RuNiSi4 (C2/m), (100) surface, 12.5 Å film / LDA / calculated energy gap: 0.00 eV
Ge2SiN4 (I-42d) / GGA-PBE / calculated energy gap: 2.27 eV
LiCuHf2Se5 (Cmcm), sheet, 2 layers / PBE+D3(BJ) / calculated energy gap: 0.34 eV
MoSSe (Pm, #6), two-dimensional crystal, 2 layers / PBE0@PBE / calculated energy gap: 2.17 eV; vs experimental value: MoSSe (P3m1): band gap 1.96 eV (film, 1 layer, 13 K, scanning tunnelling spectroscopy)
Ge₄SnSiN₈ (Pm, #6) / PBE0 / calculated energy gap: 4.11 eV
wurtzite indium monoantimonide(112̄0) surface (P6₃mc, #186), 4.7 Å film / GGA-PBE / calculated energy gap: 1.40 eV; vs experimental value: bulk InSb (ZnS type, F-43m): band gap 0.17 eV (298 K)
CsCl-type caesium iodide(110) surface, 9.9 Å film / HSE06@PBE / calculated energy gap: 4.15 eV; vs experimental value: bulk CsI (Pm-3m): band gap 6.1 eV (300 K, Tl-activated scintillator)
CaF2 (Fm-3m) / GGA-PBE / calculated energy gap: 7.46 eV; vs experimental value: band gap 12.5 eV
Ga₂SbAs (P4mm, #99), two-dimensional crystal, 1 layer / PBEsol+D3 / calculated energy gap: 0.00 eV; vs experimental value: bulk GaAs0.5Sb0.5 (alloy, F-43m): band gap 0.81 eV
Ga₃InN₄(010) surface (Cm, #8), 6.5 Å film / r2SCAN+D3(BJ) / calculated energy gap: 1.64 eV; vs experimental value: Ga3InN4 (alloy, P63mc): band gap 2.55 eV (film, 105 nm, 295 K, optical transmission)
ZnCdS₂(112̄0) surface (R3m, #160), 11.8 Å film / GLLB-SC / calculated energy gap: 3.33 eV
beta-NaFeO2-type zinc germanium dinitride(100) surface, 13.8 Å film / GGA-PBE / calculated energy gap: 0.99 eV; vs experimental value: bulk ZnGeN2 (Pna21): band gap 3.2 eV (powder, diffuse reflectance at room temperature)
SnSi₃(100) surface (Pmn2₁, #31), 6.0 Å film, hydrogen-capped / r²SCAN / calculated energy gap: 1.64 eV
GST225(010) surface (Cm, #8), 6.0 Å film / PBE+rVV10L / calculated energy gap: 0.51 eV; vs experimental value: bulk Ge2Sb2Te5 (amorphous): optical gap 0.7 eV (optical absorption)
HfZr2TiN2 (Amm2), (010) surface, 7.6 Å film / optB88-vdW / calculated energy gap: 0.00 eV
ZrSSe (P3m1, #156), two-dimensional crystal, 2 layers / HSE / calculated energy gap: 1.18 eV; vs experimental value: bulk ZrSSe (alloy, P-3m1): band gap 1.32 eV (optical absorption)
titanium disulphide (P3̄m1, #164), two-dimensional crystal, 2 layers / optB88-vdW / calculated energy gap: 0.00 eV; vs experimental value: TiS2 (P-3m1): band gap 1.0 eV (film, 1 layer, ARPES)
Te4Se5 (P1) / r²SCAN / calculated energy gap: 0.79 eV
Zr4SeS7, sheet / GFN1-xTB (tight binding) / calculated energy gap: 1.02 eV
Y2Sc3In3N8 (Cmm2) / optB88-vdW / calculated energy gap: 1.27 eV
rock-salt BaTe (Fm-3m), (110) surface, 12.3 Å film / HSE / calculated energy gap: 1.94 eV
tolbachite (copper dichloride) (C2/m, #12), two-dimensional crystal, 1 layer / LDA / calculated energy gap: 0.00 eV
W₃Te₅S (Cm, #8) / rev-vdW-DF2 / calculated energy gap: 0.82 eV
lanthanum ditelluride(100) surface (Pma2, #28), 15.8 Å film / MS2 / calculated energy gap: 0.00 eV